DFT results

In experiments on LiMnBO3 (P-6), the volume is 10.11 Å³/atom (diffraction). PBE+U predicts that LiMnBO3 (P-6) has a volume per atom of 10 Å³ per atom. MACE-MPA-0 (machine-learned potential) predicts that Pt3CaSrO8 (#160) has a lowest ω_opt(Γ) (< 0 if imaginary) of 119.0 cm⁻¹. When VBiO4 (Pbcn) is measured, the volume is 13.51 Å³/atom (diffraction). DFT-PBE gives VBiO4 (#65) a volume per atom of 13 Å³ per atom. MACE-MPA-0 (machine-learned potential) predicts that Ag3Co3Fe2 (#47) has a G_Hill of 54.20 GPa and a Hill-averaged Young's modulus of 143.9 GPa. MACE-MPA-0 (machine-learned potential) gives NbTa2HfO8 (#44) a G_Hill of 74.12 GPa, a Hill-averaged Young's modulus of 201.2 GPa, a ν (Hill average) of 0.357, a polycrystalline longitudinal elastic wave velocity v_l of 6.240 km s⁻¹, a shear sound speed (polycrystalline) of 2.940 km s⁻¹ and a Debye temperature (elastic) of 426.9 K. DFT-PBEsol gives Pd2Ru3Ge2Si3 (#65) a Debye temperature (elastic) of 366.1 K. PET-OMat-S (machine-learned potential) predicts that NbTiCN (#160) has a ΔH_f of -1.1 eV per atom. DFT-PBE gives corundum-type Ga2O3 (remark: doubtful: it includes the strain energy of another functional's geometry) a ΔE relative to C2/m of 29.27 meV per atom.